Simulation summary

Q: What does r2SCAN meta-GGA give for NaNb3O8 in Ibam?
A: The volume is 11.2 Å³/atom.
As measured, it has a volume of 11.08 Å³/atom (diffraction).

Q: What does r2SCAN meta-GGA give for Mn4FeGa in C2/m?
A: The volume is 13.3 Å³/atom.

Task: estimate the HSE06 hybrid DFT result for NaAgO in I4/mmm.
Answer: formation energy -0.79 eV/atom

Q: What does ensemble Monte Carlo (on r2SCAN's valleys corrected by HSE06) give for wurtzite-stannite Cu2ZnSiS4?
A: The drift velocity of electrons at 100 kV/cm is 1.27 10⁷ cm/s.

Task: estimate the Meep, on r2SCAN result for Mn5SiB2 in I4/mcm.
Answer: wire-grid extinction ratio at 248 nm 30.4 dB and wire-grid transmittance at 248 nm 45 %

Task: estimate the r2SCAN+rVV10 result for Ag3TeSe4 in Cmmm.
Answer: lowest plasma frequency of any direction 4.25 eV, highest plasma frequency of any direction 4.40 eV, plasma frequency along a 4.40 eV, plasma frequency along b 4.25 eV, plasma frequency along c 4.27 eV and root-mean-square Fermi velocity 5.88 10⁵ m/s

Task: estimate the Boltzmann equation in PET-MAD, on a structure that the potential relaxed and DFT didn't result for KLiBaZnF6 in F-43m (temperature: 300).
Answer: mean lattice thermal conductivity at 300 K by the Boltzmann equation in a learned potential 1.92 W/(m K), lattice thermal conductivity in its best direction at 300 K by the Boltzmann equation in a learned potential 1.92 W/(m K), lattice thermal conductivity in its worst direction at 300 K by the Boltzmann equation in a learned potential 1.92 W/(m K), ratio of the best direction's lattice thermal conductivity to the worst's at 300 K by the Boltzmann equation in a learned potential 1.00, mean lattice thermal conductivity with one isotope of each element at 300 K by the Boltzmann equation in a learned potential 1.92 W/(m K) and mean width of the phonons, as a share of their frequency, at 300 K by the Boltzmann equation in a learned potential 6.70 %

Q: What does r2SCAN meta-GGA give for Na3TlO2 in Pnma?
A: The formation energy is -1.25 eV/atom.